First-principles data

Within rigid-ion Morse (force field), MgAl2O4 spinel (Fd-3m) is found to have a shear modulus (Hill average) of 80.00 GPa, a Young's modulus (Hill average) of 213.0 GPa and an energy relative to the Imma structure of 16.61 meV/atom. Experiment gives it a shear modulus of 108.5 GPa (cubic) and a Young's modulus of 250 GPa (ceramic).

Rb4TiSe4 (P-43m) was studied in DFT (LDA), where its shear modulus (Hill average) equals 8.47 GPa, its Young's modulus (Hill average) equals 22.30 GPa, its elastic constant C11 equals 39.15 GPa, its elastic constant C12 equals 10.64 GPa and its elastic constant C44 equals 5.90 GPa.

Fe2CoPt (Pmmm) was studied in EAM (force field), where its shear modulus (Hill average) equals 40.34 GPa, its Young's modulus (Hill average) equals 112.1 GPa, its Poisson's ratio (Hill average) equals 0.390, its longitudinal speed of sound in a polycrystal equals 4.192 km/s, its transverse speed of sound in a polycrystal equals 1.781 km/s and its elastic Debye temperature equals 262.3 K.

Within DFT (LDA), antifluorite K2Te is found to have a shear modulus (Hill average) of 7.40 GPa, a Young's modulus (Hill average) of 19.35 GPa, an elastic constant C11 of 26.81 GPa, an elastic constant C12 of 11.79 GPa and an elastic constant C44 of 7.32 GPa.

Within PET-OMat-S (machine-learned potential), ordered AlAs0.5Sb0.5 (P-4m2) is found to have a shear modulus (Hill average) of 32.57 GPa, a Young's modulus (Hill average) of 82.18 GPa, an elastic constant C11 of 106.8 GPa, an elastic constant C12 of 22.94 GPa, an elastic constant C13 of 42.30 GPa and an elastic constant C33 of 87.75 GPa.

Within MACE-MPA-0 (machine-learned potential), Sc2GaAlO6 (Cm) is found to have a shear modulus (Hill average) of 70.07 GPa, a Young's modulus (Hill average) of 176.4 GPa, a Poisson's ratio (Hill average) of 0.259, a longitudinal speed of sound in a polycrystal of 7.125 km/s, a transverse speed of sound in a polycrystal of 4.065 km/s and an elastic Debye temperature of 603.5 K.

Sn2PbSeTe2 (P3m1) was studied in SevenNet-0 (machine-learned potential), where its shear modulus (Hill average) equals 12.54 GPa, its Young's modulus (Hill average) equals 34.00 GPa, its elastic constant C11 equals 56.83 GPa, its elastic constant C12 equals 31.41 GPa, its elastic constant C13 equals 31.44 GPa and its elastic constant C33 equals 52.51 GPa.

Ca3PF3 (Pm-3m) was studied in PET-MAD-S 1.6 (machine-learned potential), where its shear modulus (Hill average) equals 36.06 GPa, its Young's modulus (Hill average) equals 86.12 GPa, its elastic constant C11 equals 108.8 GPa, its elastic constant C12 equals 16.00 GPa, its elastic constant C44 equals 30.43 GPa and its Poisson's ratio (Hill average) equals 0.194.

Within DFT-PBE, ordered In0.75Ga0.25P (P-43m) (at the lattice parameters of In3GaAs4) (remark: doubtful) is found to have a shear modulus (Hill average) of 26.22 GPa, a Young's modulus (Hill average) of 62.62 GPa, an elastic constant C11 of 60.24 GPa, an elastic constant C12 of 21.09 GPa, an elastic constant C44 of 31.88 GPa and a Poisson's ratio (Hill average) of 0.194.

Within MACE-MPA-0 (machine-learned potential), Au2AgSn (Amm2) is found to have a shear modulus (Hill average) of 9.58 GPa, a Young's modulus (Hill average) of 27.65 GPa, a Poisson's ratio (Hill average) of 0.442, a longitudinal speed of sound in a polycrystal of 2.658 km/s, a transverse speed of sound in a polycrystal of 0.855 km/s and an elastic Debye temperature of 107.4 K.

CsHgIBr2 (P4/mmm) was studied in PET-OMAD-S (machine-learned potential), where its shear modulus (Hill average) equals 11.03 GPa, its Young's modulus (Hill average) equals 28.88 GPa, its elastic constant C11 equals 41.88 GPa, its elastic constant C12 equals 17.83 GPa, its elastic constant C13 equals 14.52 GPa and its elastic constant C33 equals 50.06 GPa.

wurtzite AlP (P63mc) was studied in GFN1-xTB (tight binding), where its shear modulus (Hill average) equals 36.97 GPa, its Young's modulus (Hill average) equals 94.08 GPa, its elastic constant C11 equals 123.0 GPa, its elastic constant C12 equals 48.50 GPa, its elastic constant C13 equals 34.01 GPa and its elastic constant C33 equals 140.7 GPa.

Within MACE-MPA-0 (machine-learned potential), wurtzite MgTe is found to have a shear modulus (Hill average) of 12.13 GPa, a Young's modulus (Hill average) of 32.57 GPa, an elastic constant C11 of 50.29 GPa, an elastic constant C12 of 27.96 GPa, an elastic constant C13 of 22.55 GPa and an elastic constant C33 of 63.88 GPa.

In2GaP3 (P3m1) was studied in PET-MAD-S 1.6 (machine-learned potential), where its shear modulus (Hill average) equals 35.54 GPa, its Young's modulus (Hill average) equals 90.83 GPa, its elastic constant C11 equals 120.4 GPa, its elastic constant C12 equals 44.88 GPa, its elastic constant C13 equals 36.07 GPa and its elastic constant C33 equals 139.3 GPa.

ordered AlSb0.25As0.75 (P-43m) (at the lattice parameters of Ga4SbAs3) was studied in DFT-PBE, where its shear modulus (Hill average) equals 36.15 GPa, its Young's modulus (Hill average) equals 89.99 GPa, its elastic constant C11 equals 92.69 GPa, its elastic constant C12 equals 41.76 GPa and its elastic constant C44 equals 45.72 GPa.

Within SevenNet-0 (machine-learned potential), Li2HgSiTe4 (I-42m) is found to have a shear modulus (Hill average) of 8.81 GPa, a Young's modulus (Hill average) of 23.60 GPa, an elastic constant C11 of 36.55 GPa, an elastic constant C12 of 23.36 GPa, an elastic constant C13 of 19.30 GPa and an elastic constant C33 of 27.90 GPa.

Ga3Al3As2PSb3 (P31c) was studied in PET-OMat-S+D3(BJ) (machine-learned potential), where its shear modulus (Hill average) equals 31.93 GPa, its Young's modulus (Hill average) equals 81.56 GPa, its highest zone-centre vibration of the computed cell equals 376.4 cm⁻¹, its energy relative to the P31m order with 67% unlike pairs equals 1.046 meV/atom, its Poisson's ratio (Hill average) equals 0.277 and its Vickers hardness (empirical estimate) equals 4.821 GPa.

rock-salt CoO (Fm-3m) was studied in rigid-ion Morse (force field) (remark: not the ground state), where its shear modulus (Hill average) equals 94.48 GPa, its Young's modulus (Hill average) equals 236.7 GPa, its elastic constant C11 equals 264.0 GPa, its elastic constant C12 equals 107.1 GPa, its elastic constant C44 equals 106.9 GPa and its Poisson's ratio (Hill average) equals 0.253. In the lab, CoO (Fm-3m) shows a shear modulus of 70 GPa (cubic, polycrystal, 293 K), a Young's modulus of 170 GPa, a C11 of 256 GPa, a C12 of 146.99 GPa (single crystal, 298 K), a C44 of 83 GPa (single crystal, 298 K) and a Poisson's ratio of 0.332 (cubic, polycrystal, 293 K).

Within PET-OMat-S (machine-learned potential), SnO2 (Pbcn) (at the lattice parameters of PbO2) is found to have a shear modulus (Hill average) of 57.81 GPa, a Young's modulus (Hill average) of 133.6 GPa, a Poisson's ratio (Hill average) of 0.155, a longitudinal speed of sound in a polycrystal of 4.944 km/s, a transverse speed of sound in a polycrystal of 3.159 km/s and an elastic Debye temperature of 424.8 K. Experiment gives unstrained SnO2 (P42/mnm) a shear modulus of 101 GPa (single crystal, Voigt-Reuss-Hill average of ultrasonic elastic constants), a Young's modulus of 230 GPa (typical, dense ceramic), a Poisson's ratio of 0.291 (polycrystal, 293 K) and a transverse speed of sound of 3.81 km/s. Experiment gives unstrained SnO2 (cassiterite, P42/mnm) a longitudinal speed of sound of 6.95 km/s. Experiment gives unstrained SnO2 (rutile, P42/mnm) a Debye temperature of 554.8 K (298 K, from elastic constants, Hill average of measured single-crystal constants).

Within PET-MAD-S 1.6 (machine-learned potential), BeCd2 (Amm2) is found to have a shear modulus (Hill average) of 25.72 GPa and a Young's modulus (Hill average) of 66.90 GPa.

Mg3P2 (P-3m1) was studied in PET-MAD-S 1.6 (machine-learned potential), where its shear modulus (Hill average) equals 34.81 GPa, its Young's modulus (Hill average) equals 88.79 GPa, its elastic constant C11 equals 131.2 GPa, its elastic constant C12 equals 51.39 GPa, its elastic constant C13 equals 31.02 GPa and its elastic constant C33 equals 110.0 GPa.

Within EAM (force field), Mo3Ag (Pm-3m) is found to have a shear modulus (Hill average) of 47.52 GPa, a Young's modulus (Hill average) of 129.2 GPa, an elastic constant C11 of 190.1 GPa, an elastic constant C12 of 135.3 GPa, an elastic constant C44 of 68.73 GPa and a Poisson's ratio (Hill average) of 0.360.

Cs2PbSnCl6 (P4/m) was studied in PET-OMat-S+D3(BJ) (machine-learned potential), where its shear modulus (Hill average) equals 8.72 GPa, its Young's modulus (Hill average) equals 23.21 GPa, its elastic constant C11 equals 28.53 GPa, its elastic constant C12 equals 18.33 GPa, its elastic constant C13 equals 15.81 GPa and its elastic constant C33 equals 54.19 GPa.

BaSr2Ti3O9 (P-3m1) was studied in SevenNet-0 (machine-learned potential), where its shear modulus (Hill average) equals 98.15 GPa, its Young's modulus (Hill average) equals 245.4 GPa, its elastic constant C11 equals 297.3 GPa, its elastic constant C12 equals 98.51 GPa, its elastic constant C13 equals 96.75 GPa and its elastic constant C33 equals 296.5 GPa.